{"compound": "Tl2PtF6", "space_group": "Fm-3m", "method": "r2SCAN meta-GGA", "heat of formation [eV/atom]": -1.84}
{"compound": "orthorhombic CuC2N3", "space_group": "Cmcm", "system": "ε_biax = +2% in the (010) plane", "method": "r2SCAN+D3(BJ)", "remark": "without LO-TO splitting", "ω_max(Γ) [cm^-1]": 2405, "experiment": "unstrained CuC2N3 (Cmcm): highest zone-centre phonon 2294 cm⁻¹ (powder, Raman and infrared spectroscopy)"}
{"compound": "monoclinic cesium strontium tin sulfide Cs2SrSn2S4", "space_group": "C2/m", "method": "r2SCAN meta-GGA", "effective mass of electrons [m₀]": 0.45}
{"compound": "hexagonal La-Ir-Zn compound LaIrZn", "space_group": "P-6m2", "method": "LAK", "DOS within ~0.2 eV of EF [states/eV per atom]": 0.460}
{"compound": "monoclinic YHOSe", "space_group": "P2_1/m", "system": "ε_biax = -4.5% in the (001) plane", "method": "HSE06 hybrid DFT", "calculated minimum vertical band gap [eV]": 3.349, "strain-induced change in total energy [meV atom⁻¹]": 30.18, "average in-plane stress (tensile positive) [GPa]": -6.577}
{"compound": "trigonal Sn3S5Se", "space_group": "P31m", "system": "ε_biax = +1.5% in the (0001) plane", "method": "HLE17", "calculated minimum vertical band gap [eV]": 1.687}
{"compound": "orthorhombic Y2Ti2SiGe", "space_group": "Imma", "method": "r2SCAN meta-GGA", "mean interatomic distance between silicon and its 9 nearest neighbouring atoms [Å]": 2.879}
{"compound": "cubic V-Pt compound VPt3", "space_group": "Pm-3m", "system": "uniaxially strained by -1% along [111]", "method": "r2SCAN meta-GGA", "DOS within ~0.2 eV of EF [states/eV per atom]": 0.932, "electron spin polarization in an energy window around EF [%]": 61.82, "largest atomic spin magnetic moment [Bohr magnetons]": 1.728, "strain-induced change in total energy [meV atom⁻¹]": 1.700, "uniaxial normal stress (compression negative) [GPa]": -3.742, "experiment": "unstrained VPt3 (phase not stated): ordered moment 1 μB (for V, 1.7 K, atomically ordered)"}
{"compound": "cubic rubidium lithium oxide Rb7LiO4", "space_group": "P-43m", "method": "MGGAC", "reciprocal of the direction-averaged inverse hole effective mass [m₀]": 3.637}
{"compound": "rhombohedral strontium indium oxide Sr3In4O9", "space_group": "R3", "method": "SevenNet-0 (machine-learned potential)", "min. optical phonon freq. at Γ (imag. as negative) [cm^-1]": 76.81}
{"compound": "rhombohedral calcium tin oxide CaSnO3", "space_group": "R-3", "system": "uniaxially strained by -2% along [11-20]", "method": "r2SCAN meta-GGA", "min. optical phonon freq. at Γ (imag. as negative) [cm^-1]": 157.7}
{"compound": "cubic aluminum vanadium oxide AlVO4", "space_group": "Fd-3m", "method": "DFT (PBEsol)", "εs": 10.4}
{"compound": "Mg5ZnO6", "space_group": "P-6m2", "system": "+2% biaxial strain in the (11-20) plane, other dimensions held", "method": "r2SCAN meta-GGA", "calculated electronic band gap [eV]": 3.13}
{"compound": "cubic Hf-Ir-Cu compound Hf2IrCu", "space_group": "Fm-3m", "method": "HSE06 hybrid DFT", "min. optical phonon freq. at Γ (imag. as negative) [cm^-1]": 58.32}
{"compound": "tetragonal Cd-Zn-Sn compound Cd3Zn2Sn", "space_group": "P4/mmm", "method": "BEEF-vdW", "DOS within ~0.4 eV of EF [states/eV per atom]": 0.383}
{"compound": "Cu2Ga2STe3", "space_group": "C2", "system": "+2% biaxial strain in the (001) plane, other dimensions held", "method": "r2SCAN meta-GGA", "remark": "without LO-TO splitting", "ω_max(Γ) [cm^-1]": 276}